Compound  Symmetry  Theory  Remark  Result  experiment
NaTbO2  I41/amd  HSE06  4f levels left out  calculated least direct gap 5.64 eV  -
triclinic Ca2PbAlF9  #2  HSE06  -  calculated least direct gap 7.41 eV  -
rhombohedral Mg2ScSbO6  #146  HSE06  -  calculated least direct gap 5.79 eV  -
tetragonal CuAlOSe  #129  HSE06  -  calculated least direct gap 0.81 eV; calculated band gap with spin-orbit coupling 0.60 eV  -
triclinic Mg4Ti5OsO16  #1  HSE06  -  calculated least direct gap 2.00 eV  -
tetragonal MgGaAlTe4  #82  HSE06  -  calculated least direct gap 2.49 eV; calculated band gap with spin-orbit coupling 1.95 eV  -
beta-LaSc3(BO3)4  -  HSE06  -  calculated least direct gap 6.50 eV; density 3.80 g/cm³; energy above competing phases -11 meV/atom  LaSc3(BO3)4 (monoclinic, C2/c): density = 3.8 g/cm³ (single crystal, undoped)
triclinic Sc11Nb3O24  #1  HSE06  -  calculated least direct gap 4.84 eV  -
tetragonal AgAl3Sb2Te2  #115  HSE06  -  calculated least direct gap 1.57 eV; calculated band gap with spin-orbit coupling 1.38 eV  -
double perovskite Sr2CdTeO6  -  HSE06  -  calculated least direct gap 3.65 eV  band gap = 3.8 eV (powder, diffuse reflectance)
orthorhombic CuCdAlTe3  #20  HSE06  -  calculated least direct gap 1.89 eV; density 5.39 g/cm³; energy above competing phases 14 meV/atom  -
tetragonal SrCu2GeS4  #121  HSE06  -  calculated least direct gap 2.10 eV; density 4.17 g/cm³; energy above competing phases 36 meV/atom  SrCu2GeS4 (trigonal): density = 4 g/cm³ (experimental density)
orthorhombic LiBiMgO4  #74  HSE06  -  calculated least direct gap 2.30 eV  -
pyrargyrite (Ag3SbS3)  R3c  HSE06  -  calculated least direct gap 2.32 eV; calculated band gap with spin-orbit coupling 1.64 eV  optical gap = 1.93 eV (pyrargite, single crystal, 300 K, absorption edge)
orthorhombic CuSe3Br  #53  HSE06  -  calculated least direct gap 1.97 eV  -
tetragonal Ca2PtN2  #139  HSE06  -  calculated least direct gap 1.32 eV  -